Simulation summary

At the HSE06 hybrid DFT level, HfZr2Se4S2 in P3m1 shows a theoretical band gap of 0.95 eV. According to r2SCAN meta-GGA, LiScCuGa in F-43m has an energy of formation of -0.34 eV per atom. At the r2SCAN+rVV10 level, K2CaSnTe4 in I-42m shows a density of 4.42 g/cm³, an energy above competing phases of 31 meV/atom and a cohesive energy of 3.27 eV/atom. According to r2SCAN meta-GGA, LuSiO2N in P21 has a theoretical band gap of 5.03 eV. At the GGA-PBE level, VOs2 in I4/mmm shows a volume of 14.2 Å³ per atom. According to HSE06 hybrid DFT, BiIn2Te2 in P-3m1 has a theoretical least direct gap of 0.43 eV. According to r2SCAN+rVV10, Cs2TlCuF6 in Cmmm has a volume of 17.8 Å³ per atom. According to GGA-PBE, natisite-type lithium titanium silicate has an energy of formation of -2.72 eV per atom. At the r2SCAN meta-GGA level, Th6ScHg3 in P63mc shows a volume of 30.0 Å³ per atom. As measured, K2Ti6O13 (C2/m) has a volume of 12.73 Å³/atom (diffraction). At the r2SCAN meta-GGA level, jeppeite (K2Ti6O13) in C2/m shows a volume of 12.7 Å³ per atom. According to r2SCAN meta-GGA, Sr2NbMoO6 in I4/m has a volume of 13.0 Å³ per atom. When ZrNCl (R-3m) is measured, the band gap is 3.0 eV. At the HSE06 hybrid DFT level, β-zirconium nitride chloride shows a theoretical band gap of 2.72 eV.